{"compound": "Si8C7Ge", "space_group": "Pm", "system": "-1.5% uniaxial strain along [010]", "method": "PBEsol", "cell volume per atom [Å³/atom]": 11}
{"compound": "CuPS₂", "space_group": "Amm2", "method": "PBEsol", "cell volume per atom [Å³/atom]": 15}
{"compound": "BaCa₂PbO", "space_group": "P4/mmm", "system": "+1% (100) biaxial strain, out-of-plane dimension fixed", "method": "PBE", "mean nearest-neighbour distance [angstrom]": 2.774, "minimum first-shell coordination distance d_min of Ca [angstrom]": 2.514, "longest Ca–neighbour distance in the first coordination sphere [angstrom]": 2.539}
{"compound": "SnSrHf₂O₆", "space_group": "P4/mmm", "method": "PBEsol", "remark": "without LO-TO splitting", "highest Γ-point phonon frequency [cm⁻¹]": 793}
{"compound": "AuSbTe₂", "space_group": "R3m", "system": "under biaxial strain of -1.5% in the (11-20) plane", "method": "PBE+D3", "density of states within about 0.2 eV of the Fermi energy [states/eV per atom]": 0.585}
{"compound": "In₆GaN₂As₅", "space_group": "R3m", "method": "PBE+D4", "calculated band gap E_g [eV]": 0.0}
{"compound": "MoWTe₄", "space_group": "C2/m", "method": "PBE0", "calculated smallest direct gap [eV]": 2.007}
{"compound": "α-cadmium(II) sulfate", "method": "PBE", "remark": "doubtful", "harmonic mean of the directional hole effective masses [m0]": 5.958}
{"compound": "Mg₅Zn₃S₄Se₄", "space_group": "Cm", "system": "constrained to the Cd₅Zn₃S₄Se₄ lattice", "method": "PBEsol", "calculated smallest direct gap [eV]": 1.639}
{"compound": "elemental selenium (Se)", "space_group": "P3₁21", "system": "+2% uniaxial deformation along [0001], cell otherwise fixed", "method": "optB88-vdW", "lowest zone-centre optic mode frequency (negative when imaginary) [cm⁻¹]": 113.2}
{"compound": "SnPtS₄", "space_group": "P3m1", "method": "GW (G0W0 from LDA)", "calculated band gap E_g [eV]": 1.2}
{"compound": "wurtzite SiGe", "space_group": "P63mc", "expt.": "Si0.5Ge0.5 (diamond-type random alloy, Fd-3m): highest zone-centre phonon = 490 cm⁻¹ (film, 300 K, Raman scattering)", "method": "optB88-vdW", "remark": "without LO-TO splitting", "highest Γ-point phonon frequency [cm⁻¹]": 396}
{"compound": "MoSeTe", "system": "free-standing 2D crystal", "method": "PBEsol", "in-plane ⟨Y_2D⟩ [N/m]": 99.99}
{"compound": "ScAuGa", "space_group": "P6₃mc", "method": "PBE", "unit-cell edge length a [angstrom]": 4.450, "c [angstrom]": 6.520, "ρ [g/cc]": 9.256, "mean nearest-neighbour distance [angstrom]": 2.710, "minimum first-shell coordination distance d_min of Ga [angstrom]": 2.583, "longest Ga–neighbour distance in the first coordination sphere [angstrom]": 2.583}
{"compound": "TaMoCo₆", "space_group": "P4/mmm", "method": "PBEsol", "density of states within about 0.2 eV of the Fermi energy [states/eV per atom]": 0.933}
{"compound": "CsCl-type MgPd", "space_group": "Pm-3m", "method": "SevenNet-0 (machine-learned potential)", "remark": "without LO-TO splitting", "highest Γ-point phonon frequency [cm⁻¹]": 187}
{"compound": "Ge2ZrTiO6", "space_group": "Pmm2", "method": "r2SCAN", "remark": "without LO-TO splitting", "highest Γ-point phonon frequency [cm⁻¹]": 837}
{"compound": "TiTaNb₂N₄", "space_group": "P4/mmm", "system": "at a pressure of 4.5 GPa", "method": "r2SCAN", "calculated band gap E_g [eV]": 0.0}
{"compound": "nickel monoxide (NiO)", "space_group": "R-3m", "system": "under biaxial strain of +3% in the (0001) plane", "method": "rigid-ion Morse (force field)", "total energy per atom referenced to zero strain [meV atom⁻¹]": 18.54, "mean in-plane stress (negative in compression) [GPa]": 10.26}
{"compound": "HfO2", "space_group": "P42/nmc", "system": "-3.6% biaxial strain in the (001) plane, other dimensions held", "method": "LDA", "total energy per atom referenced to zero strain [meV atom⁻¹]": 62.42, "mean in-plane stress (negative in compression) [GPa]": -28.47}
{"compound": "MnCoNi₂", "space_group": "Pmmm", "system": "-2.4% (001) biaxial strain, out-of-plane dimension fixed", "method": "PW91", "remark": "not the ground state", "net magnetic moment μ [μ_B/atom]": 1.3}
{"compound": "marcasite-type osmium diphosphide", "space_group": "Pnnm", "system": "+0.8% axial strain in the [010] direction", "method": "PBE", "longest Os–neighbour distance in the first coordination sphere [angstrom]": 2.399, "average lateral strain [%]": -0.140}
{"compound": "Ca₂BiTaO₆", "space_group": "P4/mmm", "system": "constrained to the Sr₂BiTaO₆ lattice", "method": "PBE", "mean nearest-neighbour distance [angstrom]": 2.241, "mean bond length between the Ca site and its 12 nearest neighbours [angstrom]": 3.031}
{"compound": "GaAlNSb", "space_group": "Pmm2", "method": "PBEsol", "electronic DOS g(E_F) [states/eV per atom]": 0.312, "average Fermi velocity [10⁵ m/s]": 7.715}